Compound  Symmetry  Case  Method  Work function [eV]  observed
Hf2AuAl3(02-21) slab  R-3m  -  r2SCAN  4.12  -
HfAu3(001) slab  Pmmn  -  r2SCAN+rVV10  4.69  -
perovskite SrIrO3(210) slab  Pnma  -  r2SCAN  4.62  SrIrO3 (orthorhombic perovskite, Pnma): work function = 5.3 eV (film, XPS secondary electron cut-off)
hexagonal ZrRuAs(10-11) slab  -  -  r2SCAN+rVV10  3.94  -
Ti4N(31-1) slab  C2/m  -  r2SCAN  4.02  -
RhAu4(101) slab  I4/m  -  r2SCAN+rVV10  5.35  -
Ru2MoAl(110) slab  Fm-3m  -  r2SCAN  4.73  -
rutile TaO2  P42/mnm  (100) surface  r2SCAN  4.42  -
Y3GaO  Cmcm  (001) surface  r2SCAN+rVV10  2.73  -
Nb3Zn3N(100) slab  Fd-3m  -  r2SCAN  3.37  -
Nb3Mo2Ru  P4/mmm  (101) surface  r2SCAN  3.63  -
ZrInSn(151) slab  Cmcm  -  r2SCAN  4.08  -
Zr6RuO  P-1  (102) surface  r2SCAN  3.56  -
MgPd2In3(010) slab  Cmcm  -  r2SCAN  4.28  -
YCoAl2(041) slab  Cmcm  non-spin-polarized  r2SCAN  3.70  -
LiRu2O6(101) slab  P42/mnm  -  r2SCAN  6.60  -